Simulation summary

GdCr₆Sn₆ (space group Cmmm, orthorhombic)
functional: PBE+U
volume: 19.0 Å³ per atom

AgCu2Sn (space group Amm2), -0.75% biaxial strain in the (100) plane
functional: optB88-vdW
volume: 16.2 Å³ per atom

W2MoSi6 (space group C222)
functional: PET-OMAD-S (machine-learned potential)
volume: 13.3 Å³ per atom

hexagonal epsilon-NbN, P63/mmc starting geometry
functional: MACE-MPA-0 (machine-learned potential)
volume: 10.9 Å³ per atom
observed: NbN (Fm-3m): volume = 10.52 Å³/atom (diffraction)

Hf₃Nb₂C₅ (space group R3̄m, rhombohedral), at a pressure of 10 GPa
functional: PET-OMAD-S (machine-learned potential)
volume: 11.3 Å³ per atom

Cs2HfBr3I3 (space group R3m)
functional: PBEsol
volume: 39.4 Å³ per atom

CuCoNi₂Al₄ (space group Pmmm, orthorhombic)
functional: PET-OMat-S (machine-learned potential)
volume: 12.2 Å³ per atom

Ba₂ZrTiO₆ (space group P4mm, tetragonal)
functional: PET-OMAD-S (machine-learned potential)
volume: 13.7 Å³ per atom

Ba3HfZr2O9 (space group Cmmm)
functional: PBEsol
volume: 14.6 Å³ per atom

damiaoite (PtIn₂)
functional: MS2
volume: 21.4 Å³ per atom
observed: volume = 21.37 Å³/atom (diffraction)

VNbS4 (space group Cmmm)
functional: PBEsol
volume: 18.2 Å³ per atom

ThFe4Al8 (space group I4/mmm), +1.5% uniaxial strain along [110]
functional: PBEsol
volume: 14.7 Å³ per atom

cubic perovskite CsMgF₃
functional: PBE
volume: 15.4 Å³ per atom

TiWN₂ (space group P6̄m2, hexagonal), at a pressure of 4 GPa
functional: PBEsol
volume: 9.5 Å³ per atom

GaAlO3 (space group R-3), -2% uniaxial strain along [11-20]
functional: MACE-MPA-0 (machine-learned potential)
volume: 9.3 Å³ per atom

CaF2-type PtAl₂, ε_biax = +1% in the (001) plane
functional: PET-OMAD-S (machine-learned potential)
volume: 17.2 Å³ per atom
observed: unstrained PtAl2 (Fm-3m): volume = 17.20 Å³/atom (diffraction)